Computed values

Formula; Symmetry; Functional; Result; experiment
PaSeSBr; P3m1, no. 156; r2SCAN with spin–orbit coupling; "energy separation of the spin-split valence bands 12 meV; conduction-band spin splitting 93 meV; k-linear conduction-band spin-splitting coefficient 0.28 eV Å"; -
Y5ScS6; C2/m; r2SCAN; "400–700 nm absorption cross section per volume of a sphere in water in the small-particle limit 67 μm²/μm³; 700–1350 nm absorption cross section per volume of a sphere in water in the small-particle limit 2.5 μm²/μm³"; -
BaCuAgGe2; I-4m2; r2SCAN; "interband contribution to ε2 at 0.5 eV 16; interband contribution to ε2 at 0.75 eV 11; interband contribution to ε2 at 1 eV 11; interband contribution to ε2 at 1.25 eV 8.6; interband contribution to ε2 at 1.5 eV 7.3; interband contribution to ε2 at 2 eV 14"; -
TaNiLaSrO₆; F4̄3m, no. 216; r2SCAN+U; spacing between the uppermost valence band and the next one of like spin 0.00 eV; -
BaMn2Ti2O7; Imm2; HSE06; max abs(m) in Mn atomic spheres 4.10 μ_B; -
Sc-Zn compound Sc₈Zn; I4/mmm, no. 139; r2SCAN; "plasma frequency 1.60 eV; square root of the mean-square Fermi velocity 1.44 ×10⁵ m/s; ρ·λ 31.5 ×10⁻¹⁶ Ω m²; lowest free-carrier plasma energy 1.54 eV; maximum Drude plasma frequency 1.71 eV; figure of merit ρλ along the optimal transport axis 28.0 ×10⁻¹⁶ Ω m²"; -
Zr-Cu-Zn compound Zr₃Cu₄Zn₂; P3̄m1, no. 164; r2SCAN; "Zr-4d N(EF) per eV per Zr atom 0.87; Cu-3d N(EF) per eV per Cu atom 0.11; Zn-3d N(EF) per eV per Zn atom 0.015"; -
NO₂AsF₆; C2/m, no. 12; r2SCAN+rVV10; formation energy per atom -1.69 eV/atom; -
Cs2LiCu2Br6; C2/m; r2SCAN+U+rVV10; "EFG Vzz (Cs) 1.75 ×10²¹ V/m²; Cs quadrupolar asymmetry parameter ηQ 0.77; modulus of the cesium nuclear quadrupole coupling e²Qq/h 0.145 MHz; highest-frequency Cs NQR line 0.029 MHz; EFG Vzz (Li) 0.063 ×10²¹ V/m²; Li quadrupolar asymmetry parameter ηQ 0.33"; -
Al5P3Se3; Pmm2; r2SCAN; "slope of Eg versus pressure -25.7 meV/GPa; calculated band gap volume deformation potential 1.55 eV; calculated direct band gap deformation potential ∂Eg,dir/∂ln V 2.20 eV; bulk modulus of elasticity 60.5 GPa"; -
Sc-Ru-Ir compound Sc₅Ru₄Ir; P4/mmm, no. 123; r2SCAN; "real part ε1 of the complex permittivity for 633 nm light 2.7; imaginary part of the relative permittivity at 633 nm 7.9"; -
radium chromium fluoride (RaCrF₄); I4/mcm, no. 140; HSE06; calculated Eg 4.37 eV; -
calcium iron oxide (Ca₂Fe₃O₈); P1̄, no. 2; r2SCAN+U; atomic volume 11.9 Å^3/atom; -
copper gold silicide (CuAu₁₄Si); Amm2, no. 38; r2SCAN; DOS(EF) 0.30 per eV per atom; -
Pt-Au-In compound Pt₄AuIn; P2₁/m, no. 11; r2SCAN; "CIELAB lightness L* 83; redness (a*) 1; CIELAB b* 4; CIELAB chroma C* 5"; -
Pt5InSn; P4/mmm; r2SCAN; DOS(EF) 0.40 per eV per atom; -
Ag4SeS; P4mm; r2SCAN; "average Bader charge of Ag 0.29 e; average Bader charge of Se -0.51 e; average Bader charge of S -0.66 e"; -
Mn-Fe-Ru-Ga compound MnFeRu₄Ga₂; P4/mmm, no. 123; r2SCAN; maximum sphere-projected spin moment 3.08 μ_B; -
CaB₂S₃O₁₃; P2₁/m, no. 11; r2SCAN; formation energy per atom -1.96 eV/atom; -
VK₃O₃Se; R3c, no. 161; r2SCAN; "conduction-band effective mass parallel to the ab plane 12 m_e; electron m* (∥ c) 12 m_e"; -
Y3TiGa12; P4/mmm; r2SCAN; ρ × λ (worst axis) 17.3 ×10⁻¹⁶ Ω m²; -
thallium indium fluoride (TlInF₄); C2/c, no. 15; r2SCAN; "electron DOS mass mde 0.57 m_e; CB effective density of states at 300 K 1.1e+19 cm⁻³; energy separation to the next conduction band 1.95 eV; hole mass 2.0 m_e; density of states effective mass of holes 2.2 m_e; valence band effective density of states Nv at 300 K 8.3e+19 cm⁻³"; -
GeVSe₃; P1̄, no. 2; r2SCAN+rVV10; TCW -98 K; -
C4H20MnN2O10S2; P-1; r2SCAN+U+rVV10; atomic volume 8.4 Å^3/atom; volume 8.71 Å³/atom (296 K, diffraction)
Na3RuO4; C2/m; r2SCAN; "minimum ruthenium–oxygen bond distance d_min 1.87 angstrom; minimum sodium–oxygen bond distance d_min 2.25 angstrom"; -
PrAuSn; P63mc; r2SCAN; "400–700 nm absorption cross section per volume of a sphere in water in the small-particle limit 14 μm²/μm³; 700–1350 nm absorption cross section per volume of a sphere in water in the small-particle limit 2.2 μm²/μm³"; -
Ba-Pt compound Ba₂Pt; R3̄m, no. 166; r2SCAN+rVV10; "shear modulus μ 6.6 GPa; Young's modulus 17.2 GPa; Poisson ratio (ν) 0.32; calculated density 5.86 g/cm^3; bulk modulus of elasticity 14.0 GPa; universal anisotropy factor AU 2.1"; -
Zn₂OSe; I4̄2d, no. 122; r2SCAN; "modulus of the oxygen nuclear quadrupole coupling e²Qq/h 1.65 MHz; highest-frequency O NQR line 0.494 MHz; EFG Vzz (Se) -7.03 ×10²¹ V/m²; Se quadrupolar asymmetry parameter ηQ 0.00"; -
Ca2Sb; P4/nmm; HSE06; max abs(m) in Ca atomic spheres 0.23 μ_B; -
bismuth iron oxide (Bi₁₂FeO₂₀); I222, no. 23; r2SCAN+U; "6s-projected electron count per Bi site in the occupied bands 1.7; DOS-weighted average of E − E_VBM over occupied Bi 6s states -8.34 eV; 6p-projected electron count per Bi site in the occupied bands 1.4; DOS-weighted average of E − E_VBM over occupied Bi 6p states -3.54 eV; 3d-projected electron count per Fe site in the occupied bands 5.7; DOS-weighted average of E − E_VBM over occupied Fe 3d states -4.85 eV"; -
CaAu6Al4; P-6m2; r2SCAN; "average atomic basin volume of calcium from Bader analysis 14.1 Å³; average atomic basin volume of gold from Bader analysis 25.8 Å³; average atomic basin volume of aluminum from Bader analysis 7.7 Å³"; -
Ba4PdCu3; Pmm2; r2SCAN; "R(450 nm) 42 %; R(550 nm) 45 %; R(633 nm) 51 %; R(650 nm) 52 %"; -